Computed values

r²SCAN+rVV10 predicts that triclinic ThBC8 (P-1) has a theoretical density of 5.35 g/cc, an energy relative to the most stable decomposition products of 140 meV/atom, a cohesive energy of 7.49 eV/atom and a N(E_F) of 0.20 per eV per atom.
DFT-r2SCAN gives ferruccite (sodium fluoroborate) (Cmcm) a G of 14.3 GPa.
DFT-r2SCAN gives orthorhombic EuPdPt (Imma) a largest atomic magnetic moment of 6.84 μ_B, a saturation magnetisation μ_0M_s of 1.41 T, a magnitude of the spin polarization at the Fermi level of 56 % and an energy of the lowest non-ferromagnetic order relative to the ferromagnetic state of 33 meV per magnetic atom.
r²SCAN+rVV10 predicts that beta-manganese selenide has a theoretical density of 4.53 g/cc, an energy relative to the most stable decomposition products of 24 meV/atom and a cohesive energy of 3.99 eV/atom. When MnSe (Fm-3m) is measured, the density is 5.45 g/cm³ and the cohesive energy is 680 kJ/mol (heats of formation).
DFT-r2SCAN predicts that LaOsIrSi2 (P4/nmm) has a theoretical density of 10.78 g/cc, an energy relative to the most stable decomposition products of 1 meV/atom, a cohesive energy of 6.64 eV/atom and a N(E_F) of 0.43 per eV per atom.
DFT-r2SCAN gives monoclinic CsCr3OS4 (C2/m) a theoretical density of 3.79 g/cc and a cohesive energy of 4.21 eV/atom.
DFT-r2SCAN gives rhombohedral cesium tetrathioantimonate (R3c) an average volume per atom of 37.5 A^3/atom. Measurements on Cs3SbS4 (Pnma) find a volume of 36.21 Å³/atom (298 K, diffraction).
DFT-HSE06 gives monoclinic Cs2Mo3O10 (C2/c) an average volume per atom of 20.1 A^3/atom.
DFT-r2SCAN gives LaMnRuO6 (P4/nmm) a magnetization M of 0.00 μ_B/atom.
r²SCAN+U predicts that cubic BeCo2O4 (Fd-3m) has a magnetization M of 0.00 μ_B/atom.
DFT-r2SCAN predicts that BaMg2FeH8 (P-3m1) has a theoretical density of 3.37 g/cc, an energy relative to the most stable decomposition products of -28 meV/atom and a cohesive energy of 2.84 eV/atom.
vdW-DF3-opt2 predicts that trigonal Sr2SeI2 (P-3m1) has a theoretical density of 4.43 g/cc and an energy relative to the most stable decomposition products of 22 meV/atom.
DFT-r2SCAN gives EuGa2H8 (P-1) a theoretical density of 4.01 g/cc, an energy relative to the most stable decomposition products of 58 meV/atom and a cohesive energy of 2.60 eV/atom.
DFT-r2SCAN gives hexagonal TaOs4Ir3 (P-6m2) a formation energy of -0.22 eV/atom.
PET-MAD corrected by r²SCAN predicts that monoclinic Ba3Al4O9 (C2) (temperature: 1200) has an average linear CTE (300–1200 K, MD with a DFT-corrected MLIP) of 9.2 ppm/°C, a highest minus lowest linear CTE along the crystallographic axes (300 to 1200 K, molecular dynamics with a DFT-corrected force field) of 9.8 ppm/°C and a magnitude of the mean linear thermal expansion coefficient from 300 to 1200 K of 9.2 ppm/°C.
r²SCAN+U+rVV10 predicts that orthorhombic CdMnCl4 (Fdd2) has a magnetization M of 0.00 μ_B/atom.
G0W0 from r²SCAN gives monoclinic Hf2GeO6 (C2/c) a smallest direct quasiparticle gap from G0W0 on top of r2SCAN of 6.22 eV and a difference between the direct and fundamental band gaps (G0W0 from r2SCAN) of 0.09 eV.
DFT-PBE predicts that orthorhombic cesium triiodide (Cmcm) has a theoretical density of 3.33 g/cc, an energy relative to the most stable decomposition products of 20 meV/atom and a cohesive energy of 1.99 eV/atom. As measured, CsI3 (orthorhombic, Pnma) has a density of 4.47 g/cm³ (298 K).
r²SCAN+U predicts that orthorhombic KV2F5 (Imm2) has a theoretical density of 2.77 g/cc and an energy relative to the most stable decomposition products of 246 meV/atom.
r²SCANh predicts that monoclinic CuCoO(PO4) (C2/c) has a theoretical E_gap of 2.10 eV.
DFT-HSE06 gives hexagonal chromium(III) chloride (P6_3/mcm) a theoretical minimum vertical gap between the valence and conduction bands of 4.05 eV. In the lab, CrCl3 (monoclinic layered, C2/m) shows an optical gap of 3.1 eV (optical transmission).
DFT-r2SCAN gives monoclinic Lu2B4O8(C2O4) (C2) a magnetization M of 0.00 μ_B/atom.
r²SCAN+rVV10 gives monoclinic copper(II) chloride (C2/c) a largest altermagnetic band splitting of 0.15 eV, an average altermagnetic spin splitting of 0.022 eV and an energy by which the lowest altermagnetic ordering is favored over its best non-AM competitor of 2.3 meV per magnetic atom.
r²SCAN+rVV10 gives Mn(NH3)2I2 (Pbam) a magnetization M of 0.00 μ_B/atom.